Simulation summary

Crystal & Symmetry & Case & Theory & Remark & Result & experiment \\
\hline
AlOsO4 & C2/m & - & r²SCAN & - & magnetic moment per atom 0.0 μB per atom & - \\
MnSi & P21/c & - & r²SCAN & - & bulk modulus B 183 GPa & MnSi (P213): bulk modulus 164 GPa \\
Te2SeO9 & P-3c1 & - & r2SCAN+rVV10 & - & volume per atom 11 A^3/atom & - \\
RuV2O6 & P42/mnm & - & r2SCAN+U & - & volume per atom 10 A^3/atom & - \\
Cu8Fe2O7 & C2 & - & r2SCAN+U & - & bulk modulus B 60 GPa & - \\
Ti3Mn3GeSi2 & P-6 & - & r²SCAN & - & magnetic moment per atom 0.8 μB per atom & - \\
LaCr3 & P4/nmm & - & r²SCAN & - & calculated density 5.70 g/cm^3; energy above the convex hull of competing phases 333 meV/atom; cohesive energy (E_coh) 3.27 eV/atom; N(E_F) 0.84 per eV per atom & - \\
SrVO3 & P63/mmc & - & r²SCAN & - & formation energy per atom -3.0 eV/atom & - \\
Bi2CoSnO6 & P21 & - & r2SCAN+U+rVV10 & - & volume per atom 13 A^3/atom & - \\
Hf2Si & Fddd & - & HSE06 & - & theoretical band gap 0.0 eV & - \\
Ag2ZnCoS3 & P63/mmc & - & r2SCAN+rVV10 & - & volume per atom 17 A^3/atom & - \\
LaCu3Sb2 & P-3m1 & - & r2SCAN+rVV10 & - & formation energy per atom -0.4 eV/atom & - \\
AlF3 & R3m & - & r²SCAN & - & formation energy per atom -3.6 eV/atom & AlF3 (R-3c): formation enthalpy -1504 kJ/mol, or -3.897 eV/atom (298 K) \\
LaZrO2 & Fd-3m & - & r²SCAN & - & formation energy per atom -2.8 eV/atom & - \\
Mn2ZnC & R-3m & - & r²SCAN & - & volume per atom 11 A^3/atom & - \\
Fe3B2 & P4/mbm & - & r²SCAN & - & γ at τ_max 25 %; peak shear stress of the perfect crystal on (001) along the a axis 31.1 GPa & - \\
Ca3SiO5 & P63mc & - & r²SCAN & - & bulk modulus B 105 GPa & - \\
Co2Te3 & R-3 & - & PBEsol & - & formation energy per atom -0.2 eV/atom & - \\
Y2In3N5 & P31m & - & r²SCAN & - & volume per atom 16 A^3/atom & - \\
CrRuSbO7 & P-1 & - & r2SCAN+U+rVV10 & - & calculated density 5.68 g/cm^3; energy above the convex hull of competing phases 85 meV/atom; N(E_F) 0.05 per eV per atom & - \\
InAl3O6 & Pna21 & - & r²SCAN & - & volume per atom 10 A^3/atom & - \\
Ni4Pd4Cu & I4/mmm & - & r²SCAN & - & calculated density 10.49 g/cm^3; energy above the convex hull of competing phases 56 meV/atom; cohesive energy (E_coh) 4.30 eV/atom; N(E_F) 1.08 per eV per atom & - \\
Cs2SrTe2 & Ibam & - & diffusion Monte Carlo on cohesion (with LDA's fixed nodes, against r2SCAN) & - & DMC correction to E_coh 0.03 eV/atom & - \\
CoGa2O5 & C2/m & - & r2SCAN+U & - & magnetic moment per atom 0.0 μB per atom & - \\
FeGaGe & Fddd & - & r²SCAN & - & theoretical band gap 0.0 eV & - \\
CaFeO2 & I41/amd & - & PBEsol+DMFT at 600 K, paramagnetic & - & maximum DMFT instantaneous local moment √⟨m_z²⟩ 3.87 μ_B; largest screened local moment along one axis from paramagnetic DMFT 3.85 μ_B; DMFT band gap in the paramagnetic phase 2.9 eV & - \\
BaYO(BO3) & Pnma & - & HSE06 & - & theoretical band gap 5.5 eV & - \\
Y2MgS4 & I-4m2 & - & r2SCAN+rVV10 & - & formation energy per atom -2.2 eV/atom & - \\
Sr2CoPd2Si & C2/m & (10-1) surface & r²SCAN & perhaps lowered by a distortion & surface energy per unit area 0.5 J/m^2 & - \\
Mn3CoRu4 & P-3m1 & - & r²SCAN & - & modulus of elasticity in shear 95 GPa; Young's modulus 246 GPa & - \\
MnIr2O5 & C2/m & - & r2SCAN+U & the magnetic order is undecided & magnetic moment per atom 0.1 μB per atom & - \\
K2Ba3Ta2Re2O13 & Cmcm & - & HSE06 & - & theoretical band gap 1.5 eV & - \\